1. RbTlS in P3m1, No. 156: PBEsol+D3 formation energy -0.88 eV/atom
2. ordered Al₀.₆Ga₀.₄Sb₀.₄As₀.₆ in Cm, No. 8: HISS volume 24.9 Å³/atom
3. W₂CuCS₂ in P3m1, No. 156: PET-OMAD-S (machine-learned potential) (remark: doubtful: the cell is unstable against strain in DFT) shear modulus (Hill average) 32.32 GPa, Young's modulus (Hill average) 91.16 GPa, elastic constant C11 196.2 GPa, elastic constant C12 172.3 GPa, elastic constant C13 126.8 GPa, elastic constant C33 287.9 GPa
4. ordered In₀.₂₅Al₀.₇₅P₀.₇₅As₀.₂₅ in P3m1, No. 156: LDA formation energy -0.46 eV/atom
5. ordered Si₀.₅Sn₀.₅ in P3m1, No. 156: GFN1-xTB (tight binding) volume 27.5 Å³/atom
6. LaInO3 in Imma: HSE06 calculated band gap 4.24 eV
7. Ag₄RhCu in I422, No. 97: PBEsol (remark: doubtful: the cell is unstable against strain in DFT) elastic constant C11 134.5 GPa, elastic constant C12 149.6 GPa, elastic constant C13 95.92 GPa, elastic constant C33 192.1 GPa, elastic constant C44 16.46 GPa
8. ScInSe₂ in P6₃/mmc, No. 194: MACE-MPA-0 (machine-learned potential) shear modulus (Hill average) 23.48 GPa, Young's modulus (Hill average) 57.33 GPa, elastic constant C11 67.91 GPa, elastic constant C12 17.11 GPa, elastic constant C13 17.67 GPa, elastic constant C33 67.25 GPa
9. LaBi2O4I in P4/mmm: PBEsol volume 19.0 Å³/atom; vs experiment: volume 19.32 Å³/atom (diffraction)
10. rutile VO2 in P42/mnm, +1.5% biaxial strain in the (110) plane: r2SCAN calculated band gap 0.00 eV; vs experiment: unstrained VO2 (monoclinic): band gap 0.6 eV (semiconducting phase, approximate value)
11. ordered Sn₀.₄Si₀.₂Ge₀.₄ in Cm, No. 8: r2SCAN bulk modulus 59 GPa
12. CaMg₂Sb₂ in P3̄m1, No. 164, (0001) plane strained biaxially by +2%: GLLB-SC calculated smallest direct gap 1.980 eV
13. LaYRu₂Si₂ in P4mm, No. 99: HSE06 density of states within about 0.2 eV of the Fermi level 0.536 states/eV per atom
14. YMn₂Ga₂C in P4/mmm, No. 123: HSE06 density of states within about 0.2 eV of the Fermi level 0.325 states/eV per atom, spin polarisation near the Fermi level -9.20 %, shear modulus (Hill average) 71.44 GPa, Young's modulus (Hill average) 173.0 GPa, elastic constant C11 210.1 GPa, elastic constant C12 47.64 GPa
15. BaAgGa₃ in Fmm2, No. 42: SOGGA volume 21.9 Å³/atom
16. CaSnTe2 in P4/mmm: HSE06 calculated band gap 0.52 eV